| Crystal | Space group | Case | Theory | Remark | Volume per atom [Å3/atom] | lab value |
|---|---|---|---|---|---|---|
| tetragonal GaSb | No. 123 | - | r2SCAN meta-GGA | - | 25.3 | - |
| orthorhombic Ta2O5 | No. 59 | under uniaxial strain of -0.5% in the [001] direction | SevenNet-0 (machine-learned potential) | doubtful | 14.1 | unstrained Ta2O5 (Pmmm): volume 12.73 Å³/atom (diffraction) |
| Mo3Cr3Si2 | R32 | +3% uniaxial strain along [0001] | CHGNet 0.3.0 (machine-learned potential) | - | 13.5 | - |
| tetragonal ordered Mg0.5Hg0.5Te | No. 123 | - | GGA-PBEsol | - | 26.6 | - |
| Hf2GaAl | Cmmm | +2% biaxial strain in the (010) plane | DFT-LDA | - | 17.8 | - |
| tetragonal Al2ScBiO6 | No. 121 | - | MACE-MPA-0 (machine-learned potential) | - | 10.4 | - |
| L11 CoPt | R-3m | at 12 GPa | GGA-PBE | - | 13.0 | CoPt (P4/mmm) at ambient pressure: volume 13.34 Å³/atom (diffraction) |
| Sr2TiFeO6 | Fm-3m | - | GGA-PBEsol | doubtful | 11.0 | - |
| TiTaW | Imma | - | SevenNet-l3i5 (machine-learned potential) | - | 17.1 | - |
| orthorhombic VHf3O8 | No. 65 | - | CHGNet 0.3.0 (machine-learned potential) | - | 10.7 | - |
| Pt2NiCu3 | P-3m1 | +2% biaxial strain in the (0001) plane | EAM (force field) | - | 12.8 | - |
| half-Heusler MnNiSb | - | external pressure of 5 GPa | SevenNet-0 (machine-learned potential) | - | 16.4 | MnNiSb (F-43m) at ambient pressure: volume 17.16 Å³/atom (diffraction) |